Computed values

1. LiNdGeO$_{4}$ (space group Pbcn, #60): HSE density 5.82 g/cm³, energy above competing phases -5 meV/atom
2. Ca$_{4}$TiSn$_{3}$O$_{12}$ (space group R3, #146): HSE net moment 0.00 μB per atom
3. Bi$_{3}$InSe$_{6}$ (space group R3m, #160): r²SCAN+rVV10 volume 28.1 Å³ per atom
4. rock-salt lutetium monotelluride: r²SCAN volume 27.3 Å³ per atom [observed: volume = 26.48 Å³/atom (diffraction)]
5. Tl$_{2}$BaCl$_{4}$ (space group I4/mmm, #139): r²SCAN+rVV10 density 5.48 g/cm³, cohesive energy 3.69 eV/atom
6. AgSbCl (space group P$\bar{3}$m1, #164): r²SCAN+rVV10 energy of formation -0.39 eV per atom
7. Mn6FeCuGe (space group Pmn21): r²SCAN volume 13.8 Å³ per atom
8. 3R-zinc indium sulfide: HSEsol energy of formation -0.71 eV per atom
9. NiAuF5 (space group P4/mmm): r²SCAN+U energy of formation -1.57 eV per atom
10. thallium carbonate (space group Cmc2$_{1}$, #36): r²SCAN energy of formation -1.18 eV per atom [observed: Tl2CO3 (C2/m): formation enthalpy = -700 kJ/mol, or -1.209 eV/atom (298 K)]
11. Te2I (space group Pmmm): r²SCAN+rVV10 energy of formation 0.04 eV per atom
12. YMn3O6 (space group Pban): r²SCAN density 5.09 g/cm³, energy above competing phases 73 meV/atom, cohesive energy 5.59 eV/atom
13. ordered Cs$_{0.5}$Rb$_{0.5}$H (space group P4/mmm, #123), start: HSE06: G0W0@HSE06 least direct gap by G0W0 from HSE06 4.79 eV, excess of the least direct gap over the band gap by G0W0 from HSE06 0.00 eV
14. CsCoFeO$_{4}$ (space group I$\bar{4}$, #82): r²SCAN largest atomic moment 3.20 μB, lead of parallel spins over the best other order -691 meV per magnetic atom
15. CsLa$_{2}$Cl$_{5}$ (space group I4/mcm, #140): HSE06+D3 energy of formation -2.38 eV per atom
16. KTlCl$_{4}$ (space group P2$_{1}$/c, #14): r²SCAN energy of formation -1.34 eV per atom
17. cesium pentazolate (space group I4cm, #108): r²SCAN net moment 0.00 μB per atom
18. cobalt manganite (space group Cmcm, #63): r²SCAN+U density 5.67 g/cm³, energy above competing phases 124 meV/atom, states at Fermi level 0.13 per eV per atom
19. ordered K$_{0.5}$Na$_{0.5}$Se (space group P6$_{3}$/mmc, #194): r²SCAN+rVV10 volume 29.7 Å³ per atom
20. Fe$_{6}$PtGa (space group P4/mmm, #123): r²SCAN energy of formation -0.12 eV per atom
21. lithium bismuthide (space group R3m, #160): GGA-PBE theoretical least direct gap 0.69 eV
22. CsFe$_{2}$As$_{2}$ (space group I4/mmm, #139): r²SCAN volume 24.3 Å³ per atom
23. LiBeSb (space group F$\bar{4}$3m, #216): r²SCAN volume 18.3 Å³ per atom [observed: LiBeSb (P63mc): volume = 16.78 Å³/atom (diffraction)]
24. KPt$_{2}$S$_{3}$ (space group R$\bar{3}$m, #166): r²SCAN+rVV10 net moment 0.00 μB per atom
25. La2InS4Cl (space group Pbam): r²SCAN+rVV10 density 5.15 g/cm³, energy above competing phases 1 meV/atom, cohesive energy 5.14 eV/atom
26. tellurium dioxide (space group Pna2$_{1}$, #33): r²SCAN density 5.28 g/cm³, cohesive energy 3.67 eV/atom [observed: TeO2 (P41212): density = 5.9 g/cm³, cohesive energy = 3.57 eV per atom (heats of formation)]
27. AcOI$_{2}$ (space group C2/m, #12): r²SCAN+rVV10 theoretical band gap 1.76 eV
28. K$_{5}$Au$_{4}$Se$_{8}$Cl (space group P4/m, #83): r²SCAN volume 28.2 Å³ per atom
29. LuOF (space group P4/nmm): r²SCAN density 10.51 g/cm³, energy above competing phases 122 meV/atom
30. NaLiCO3 (space group P1): r²SCAN net moment 0.00 μB per atom
31. CaLaV$_{2}$O$_{6}$ (space group R32, #155): r²SCAN energy of formation -3.17 eV per atom
32. Cs$_{8}$Co$_{5}$O$_{14}$ (space group P321, #150): r²SCAN+U (remark: the magnetic order is undecided) net moment 0.19 μB per atom